Calculated properties

| Crystal | Symmetry | measured | Functional | Result |
|---|---|---|---|---|
| orthorhombic Nb4SiC2 | Cmcm | - | r²SCAN | density ρ 7.37 g/cm³; energy above the convex hull of competing phases 53 meV/atom; cohesive energy per atom 7.18 eV atom⁻¹; DOS(EF) 0.36 per eV per atom |
| wurtz-stannite SnCdLi2S4 | - | volume = 22.48 Å³/atom (296 K, diffraction) | r2SCAN+rVV10 | average volume per atom 22.4 A^3/atom |
| (011)-oriented orthorhombic CuRh2Pr2 surface | Cmce | - | GGA-PBEsol | surface energy 1.37 J m-2 |
| monoclinic GeSi2O6 | C2 | - | HSE | average volume per atom 13.3 A^3/atom |
| monoclinic Sn2ThO6 | C2/m | - | r²SCAN | magnetic moment per atom 0.00 μB per atom |
| (011)-oriented orthorhombic Pb3GeO8 surface | Immm | - | r²SCAN | surface energy 0.88 J m-2 |
| hexagonal CuSb | P6_3/mmc | - | rev-vdW-DF2 | density ρ 7.86 g/cm³; energy above the convex hull of competing phases 31 meV/atom; DOS(EF) 0.48 per eV per atom |
| fluorite CdF2 | Fm-3m | - | r²SCAN | magnetic moment per atom 0.00 μB per atom |
| tetragonal Co5Fe3 | P4/mmm | - | r²SCAN | shear modulus of elasticity 99 GPa; Young's modulus 255 GPa |
| orthorhombic LiGeSbTe3 | Imm2 | - | HSE | computed bandgap energy 0.00 eV |
| Nb2MoOs | Fm-3m | - | r²SCAN | computed bandgap energy 0.00 eV |
| (10-1)-oriented monoclinic VCa2N3 surface | C2/c | - | r2SCAN+rVV10 | surface energy 1.38 J m-2 |